Sc2S5O13 (space group P-1, #2) was studied in HSE, where its computed electronic band gap equals 3.31 eV.

LiAl12 (space group I4/mmm, #139) was studied in r²SCAN, where its magnetic moment per atom equals 0.00 μ_B/atom.

Cu8Hg3WSi4Te8Se8 (space group P1, #1) was studied in r2SCANh, where its density equals 6.37 g/cm^3 and its formation energy with respect to competing phases equals 142 meV/atom.

C40 TiSi2 (space group P6222, #180) was studied in r²SCAN, where its mean E_vac for a set of vacancies equals 2.55 eV.

Li3Ir2Al4 (space group P-3m1) was studied in r²SCAN, where its density equals 6.87 g/cm^3, its formation energy with respect to competing phases equals 16 meV/atom, its cohesive energy equals 4.39 eV/atom and its density of states at the Fermi level equals 0.38 per eV per atom.

ordered GeSe0.5S0.5 (space group P21/m, #11) was studied in HSE, where its computed direct band gap equals 1.64 eV and its computed band-gap energy (incl. SOC) equals 1.54 eV. Experiment gives GeSe0.5S0.5 (alloy, Pnma) a smallest direct gap of 1.38 eV (polarised absorption and photoreflectance) and a band gap of 1.28 eV (optical absorption).

A neutral Mg vacancy in Mg2ZnTe3 (space group Cc) (Mg-rich) was studied in r2SCAN+rVV10, where its formation enthalpy equals 4.09 eV.

Ba3Au3Zn (space group C2/m) was studied in r²SCAN, where its volume per atom equals 31.4 Å^3/atom.

Within r²SCAN, Sc5SbSe4 (space group R-3m) is found to have a volume per atom of 21.3 Å^3/atom.

Nb6AuIn (space group Pm-3, #200) was studied in r²SCAN, where its bulk modulus equals 178 GPa.

Within r2SCAN+rVV10, InSn3Bi (201) (space group P21/m, #11) is found to have a work function Φ of 4.22 eV.

Within GGA-PBEsol, Sc2SiTe (space group R-3m, #166) is found to have a magnetic moment per atom of 0.00 μ_B/atom.

Within r²SCAN, LuAg16Ga7B8Se32 (101) (space group I-4, #82) is found to have a surface formation energy of 0.39 J m-2.

Within HSE, LiCr3O8 (space group Pnnm, #58) is found to have a largest atom-resolved magnetic moment of 2.42 μB, a μ_0M_s of 0.00 T and an energy gain of the FM state over the most stable alternative spin configuration of -10 meV per magnetic atom.

Within HSE, orthorhombic BiSbSe3 is found to have a computed direct band gap of 1.41 eV and a computed band-gap energy (incl. SOC) of 0.99 eV.

CaLa2Te3 (space group P-3m1, #164) was studied in r2SCAN+rVV10, where its elongation of the Wulff shape equals 1, its ECS flatness equals 1, its Wulff area fraction of the main facet family equals 99 %, its area-weighted mean surface energy from the Wulff construction equals 0.55 J m-2, its nanoparticle formation energy (size 5 nm) equals -1.684 eV/atom and its sphericity of the equilibrium crystal shape equals 0.81.

Within r²SCAN, Ba2Hf3O8 (space group C2/m, #12) is found to have a density of 7.31 g/cm^3, a formation energy with respect to competing phases of 105 meV/atom and a cohesive energy of 7.13 eV/atom.

Within the study of a defect (r2SCAN, against HSE06's band edges), a Mg interstitial in zinc-blende ZnSe is found to have an E_form (mid-gap Fermi level, growth conditions favoring the defect) of 1.59 eV and an interstitial formation energy at mid-gap (elemental reference) of 0.34 eV.

rhombohedral K2Sn2O3 (space group R-3m) was studied in r²SCAN, where its electronic part of the relative permittivity at the r²SCAN level equals 4.56.

Within r²SCAN, LiBiGe3Te5 (space group R3m, #160) is found to have a shear modulus μ of 12 GPa and a Young's modulus of 32 GPa.

KInTe2 (100) (space group I4/mcm, #140) was studied in r2SCAN+rVV10, where its ionization energy equals 5.63 eV.

NiSc4O8 (space group Cmmm, #65) was studied in r2SCAN+U+rVV10, where its volume per atom equals 9.9 Å^3/atom.

NiGa15Bi8P8 (space group C2) was studied in r2SCAN+rVV10, where its largest atom-resolved magnetic moment equals 0.64 μB, its μ_0M_s equals 0.00 T, its absolute value of the spin polarization at E_F equals 0.00 % and its energy gain of the FM state over the most stable alternative spin configuration equals -27 meV per magnetic atom.

Within HSE, Sn2Te5 (space group C2/m, #12) is found to have a computed electronic band gap of 0.39 eV.

Within r²SCAN, Hf4PdCu (space group P4/mmm, #123) is found to have a density of 12.93 g/cm^3, a formation energy with respect to competing phases of 6 meV/atom, a cohesive energy of 5.90 eV/atom and a density of states at the Fermi level of 0.59 per eV per atom.

Within DD-r2SCANH with spin-orbit coupling, ordered In0.2Al0.8Sb (space group Imm2, #44) is found to have a computed electronic band gap of 1.51 eV.

Mn11Sb8 (001) (space group Pmn21, #31) was studied in r²SCAN, where its surface formation energy equals 0.57 J m-2.

ordered ScTe0.75Se0.25 (space group Cmmm, #65) was studied in r2SCAN+rVV10, where its elongation of the Wulff shape equals 1.01, its ECS flatness equals 1.09, its Wulff area fraction of the main facet family equals 61 %, its area-weighted mean surface energy from the Wulff construction equals 0.594 J m-2, its nanoparticle formation energy (size 5 nm) equals -1.298 eV/atom and its sphericity of the equilibrium crystal shape equals 0.81.

A Mg interstitial in Ag3SbSe2S2 (space group C2, #5) was studied in the study of a defect (r2SCAN+rVV10, against HSE06's band edges), where its E_form (mid-gap Fermi level, growth conditions favoring the defect) equals 1.57 eV and its interstitial formation energy at mid-gap (elemental reference) equals -1.72 eV.

Within r²SCAN, PoO2 (311) (space group Fm-3m, #225) is found to have an ionization energy of 5.56 eV.

Ca3Ni4V(SO4)8 (11-1) (space group C2/m, #12) was studied in r2SCAN+U, where its surface formation energy equals 0.66 J m-2.

A neutral In-site vacancy in Cu2MgIn2S5 (space group C222, #21) was studied in r²SCAN, where its vacancy-induced change in total magnetic moment equals 2.84 μB.